{"formula": "TiSnSe4", "sg": "P2/m", "xc": "rev-vdW-DF2", "remark": "doubtful", "cell length a [Å]": 5.946}
{"formula": "K3TeF", "sg": "Pm-3m, cubic", "case": "+2.4% biaxial (001) strain at constant perpendicular cell length", "xc": "PBEsol", "mean nearest-neighbor separation [Å]": 2.861, "d_min(F–first shell) [Å]": 2.611, "d_max from F to its first coordination shell [Å]": 2.674}
{"formula": "Ag3AsSe3", "sg": "R3c, rhombohedral", "xc": "r²SCAN", "cell length a [Å]": 11.37, "c-axis length [Å]": 8.965, "crystal density [g cm⁻³]": 6.306, "mean nearest-neighbor separation [Å]": 2.486, "d_min(Ag–first shell) [Å]": 2.556, "d_max from Ag to its first coordination shell [Å]": 2.842, "experimental value": "a = 11.299, c = 8.759 Å (diffraction)"}
{"formula": "ordered HfS1.8Se0.2", "sg": "P3m1, trigonal", "xc": "MACE-MPA-0+D3(BJ) (machine-learned potential)", "cell volume per atom [Å³/atom]": 21.8}